First-principles data

cinnabar-phase CdTe (-0.75% biaxial strain in the (0001) plane) was studied in MACE-MPA-0 (machine-learned potential), where its cell volume per atom equals 31.9 Å3/atom. Experimentally, unstrained CdTe (F-43m) has a volume of 34.01 Å³/atom (diffraction). Within DFT-PBEsol, PbSn4Te5 (I4/mmm) (+2% uniaxial strain along [100]) is found to have a cell volume per atom of 31.8 Å3/atom. Ni2GeSi (Pmc21) (-0.5% uniaxial strain along [010]) was studied in PET-OMat-S (machine-learned potential), where its cell volume per atom equals 12.9 Å3/atom. Within GFN1-xTB (tight binding), Ge7Si5 (C2) is found to have a cell volume per atom of 23.3 Å3/atom. Sr<sub>2</sub>SnPbO<sub>6</sub> (P4/mmm, tetragonal) was studied in SevenNet-l3i5 (machine-learned potential), where its cell volume per atom equals 14.9 Å3/atom. Within DFT-PBEsol, CdZnO2 (R3m) (+3% uniaxial strain along [0001]) is found to have a cell volume per atom of 13.9 Å3/atom. Pb<sub>3</sub>C<sub>2</sub>Ge (I-4m2, tetragonal) was studied in PET-MAD-S 1.6 (machine-learned potential), where its cell volume per atom equals 22.9 Å3/atom. La<sub>4</sub>Y<sub>2</sub>O<sub>9</sub> (C2/m, monoclinic) (-0.75% biaxial strain in the (001) plane) was studied in PET-OMat-S (machine-learned potential), where its cell volume per atom equals 15.4 Å3/atom. In<sub>4</sub>SeS<sub>3</sub> (Pm, monoclinic) was studied in DFT-PBEsol, where its cell volume per atom equals 23.6 Å3/atom. Within PET-OMat-S (machine-learned potential), VO<sub>2</sub> (I4/mmm, tetragonal) is found to have a cell volume per atom of 24.8 Å3/atom. As measured, VO2 (P21/c) has a volume of 9.84 Å³/atom (diffraction). LaYSc2O6 (P-3m1) (+0.75% biaxial strain in the (0001) plane) was studied in PET-OMat-S (machine-learned potential), where its cell volume per atom equals 14.6 Å3/atom. K2WO4 (C2/m) (+1.6% biaxial strain in the (001) plane) was studied in PET-OMAD-S (machine-learned potential), where its cell volume per atom equals 18.6 Å3/atom. In experiments on unstrained K2WO4 (C2/m), the volume is 18.36 Å³/atom (diffraction). Within PET-OMAD-S (machine-learned potential), GaAs is found to have a cell volume per atom of 22.7 Å3/atom. When it is measured, the volume is 22.59 Å³/atom (diffraction). Sc<sub>4</sub>InN<sub>5</sub> (C2/m, monoclinic) (+0.8% biaxial strain in the (001) plane) was studied in DFT-PBE, where its cell volume per atom equals 12.0 Å3/atom. Within PBE+D3(BJ), ZnSnO<sub>3</sub> (R3c, rhombohedral) (+3% biaxial strain in the (0001) plane) is found to have a cell volume per atom of 12.0 Å3/atom. MgZn3S2Se2 (P3m1) was studied in DFT-PBEsol, where its cell volume per atom equals 21.6 Å3/atom. HfV<sub>2</sub>O<sub>6</sub> (C222, orthorhombic) was studied in SevenNet-l3i5 (machine-learned potential), where its cell volume per atom equals 21.1 Å3/atom. B<sub>2</sub>NP (R3m, rhombohedral) was studied in DFT-PBEsol, where its cell volume per atom equals 8.7 Å3/atom. ScNbZr<sub>2</sub>F<sub>6</sub> (Amm2, orthorhombic) (at 3 GPa) was studied in rVV10, where its cell volume per atom equals 13.9 Å3/atom. tetragonal HfO<sub>2</sub> was studied in PET-OMat-S (machine-learned potential), where its cell volume per atom equals 11.2 Å3/atom. In experiments on HfO2 (P21/c), the volume is 11.53 Å³/atom (diffraction). Within DFT-PBEsol, Nb<sub>2</sub>AsP (Pc, monoclinic) (-0.75% uniaxial strain along [001]) is found to have a cell volume per atom of 16.3 Å3/atom. Within DFT-PBEsol, VSi (Cmmm, orthorhombic) is found to have a cell volume per atom of 12.6 Å3/atom. SnO<sub>2</sub> (P6<sub>4</sub>22, hexagonal) was studied in DFT-PBEsol, where its cell volume per atom equals 22.6 Å3/atom. Measurements on SnO2 (P42/mnm) find a volume of 11.91 Å³/atom (diffraction). Within r2SCAN+D3(BJ), TiSnTaS<sub>6</sub> (P3m1, trigonal) (+2% biaxial strain in the (0001) plane) is found to have a cell volume per atom of 21.0 Å3/atom. Au12Sn3Sb (Pmm2) was studied in MACE-MPA-0 (machine-learned potential), where its cell volume per atom equals 19.8 Å3/atom. Within MACE-MPA-0 (machine-learned potential), TiTaCSi (R3m) is found to have a cell volume per atom of 13.5 Å3/atom. Within DFT-PBE, thenardite (Na2SO4) (Fddd) is found to have a cell volume per atom of 13.1 Å3/atom. In experiments on Na2SO4 (Fddd), the volume is 12.67 Å³/atom (diffraction). Within rSCAN, Cs<sub>3</sub>Sb (Fm-3m, cubic) (at 2 GPa) is found to have a cell volume per atom of 43.3 Å3/atom. Within PBE+D3, Se (Pm-3m, cubic) is found to have a cell volume per atom of 22.3 Å3/atom. Measurements on Se (P21/c) find a volume of 30.13 Å³/atom (diffraction). Within DFT-PBEsol, HTaO<sub>3</sub> (R-3c, rhombohedral) is found to have a cell volume per atom of 8.9 Å3/atom. YMn6Sn6 (P6/mmm, #191) (+1.2% uniaxial strain along [0001]) was studied in SevenNet-l3i5 (machine-learned potential), where its cell volume per atom equals 18.0 Å3/atom. In<sub>2</sub>Ga<sub>2</sub>As<sub>3</sub>Sb (Pm, monoclinic) (+3% biaxial strain in the (001) plane) was studied in PBEsol+D3(BJ), where its cell volume per atom equals 27.0 Å3/atom.